First-principles data

- KFeZn₃F₉ [P6̄c2]: r2SCAN meta-GGA total magnetic moment per atom 0.3 μB per atom
- CsVI₃ [P6₃/mmc], AFM, alternating (101̄0) planes: DFT (PBEsol) total magnetic moment per atom 0.0 μB per atom
- FeSb2 [I4/mcm], -0.5% uniaxial strain along [001]: DFT (PBEsol) total magnetic moment per atom 0.0 μB per atom
- MnFePd₆ [P4/mmm]: DFT (PBE) total magnetic moment per atom 1.1 μB per atom
- KCoCrF₆ [C2/c]: PBE+U total magnetic moment per atom 0.0 μB per atom
- KNaCr₂Se₄ [C2/m], AFM, alternating (010) planes: vdW-DF-cx total magnetic moment per atom 0.0 μB per atom
- ReSTe [P6̄m2]: LAK total magnetic moment per atom 0.3 μB per atom
- Ni₆InSi₆ [P6/mmm]: DFT (PBE) total magnetic moment per atom 0.0 μB per atom
- Cu₂V₄O₁₁ [C2/m]: PBE+U total magnetic moment per atom 0.0 μB per atom
- TiNbCrN₃ [Imm2]: TPSS total magnetic moment per atom 0.3 μB per atom
- KLaCr₂O₆ [P4/mmm], P = 4 GPa: DFT-LDA total magnetic moment per atom 0.4 μB per atom
- SrCaZrMnO₆ [Pmmm]: SCAN total magnetic moment per atom 0.3 μB per atom
- CoCu₂ [P3̄m1]: WC total magnetic moment per atom 0.5 μB per atom
- NiPt [P6̄m2]: r2SCAN meta-GGA total magnetic moment per atom 0.6 μB per atom [experiment: Ni0.5Pt0.5 (alloy, Fm-3m): saturation moment per atom 0.22 μB (average moment per atom)]
- NaAgCr₃O₇ [Fmmm]: r2SCAN meta-GGA total magnetic moment per atom 0.5 μB per atom
- Heusler TiCo₂Sn: DFT-LDA total magnetic moment per atom 0.4 μB per atom [experiment: saturation moment per atom 0.49 μB]
- FeCoPdNi [Pmmm]: DFT (PBEsol) total magnetic moment per atom 1.4 μB per atom [experiment: FeCoPdNi (alloy, Fm-3m): saturation moment per atom 1.453 μB (50 K, isothermal magnetization)]
- V₃CdN [Pm3̄m]: r2SCAN meta-GGA total magnetic moment per atom 0.8 μB per atom
- VSnS₄, sheet, biaxial strain ε_∥ = +2%: r2SCAN meta-GGA total magnetic moment per atom 0.2 μB per atom
- ordered CrP₀.₅Sb₀.₅ [P6̄m2], in the unit cell of Cr₂PAs: r2SCAN+rVV10 total magnetic moment per atom 1.2 μB per atom
- Co4Al3Si [R3]: DFT (PBE) total magnetic moment per atom 0.2 μB per atom
- Mg₆CdFeO₈ [P4/mmm], (001) biaxial strain, ε_∥ = +1%, ε_⊥ = 0: DFT (PBE) total magnetic moment per atom 0.3 μB per atom
- Mn₃FeP₄ [Pm]: RPBE total magnetic moment per atom 0.6 μB per atom
- CoCd3O4 [Pm]: r2SCAN meta-GGA total magnetic moment per atom 0.0 μB per atom
- Na₂MnCl₄ [Pbam], [001] axis strained uniaxially by -3%: DFT (PBE) total magnetic moment per atom 0.7 μB per atom
- MoFeB₂ [Pmc2₁]: DFT (PBE) total magnetic moment per atom 0.4 μB per atom
- Fe4PtNi3 [C2/m]: DFT (PBEsol) total magnetic moment per atom 1.7 μB per atom
- MnCl2, sheet: LDA+U total magnetic moment per atom 1.7 μB per atom
- VTaO₄ [Cmmm]: PW91 total magnetic moment per atom 0.3 μB per atom
- Fe₇Ni [P6̄m2], [0001] axis strained uniaxially by -2%: DFT (PBEsol) total magnetic moment per atom 0.2 μB per atom
- Ti₂CrN₃ [P3̄m1], [0001] axis strained uniaxially by +4.5%: DFT (PBE) total magnetic moment per atom 0.4 μB per atom
- VSn₃S₈ [P2/m]: PBE+D3(BJ) total magnetic moment per atom 0.1 μB per atom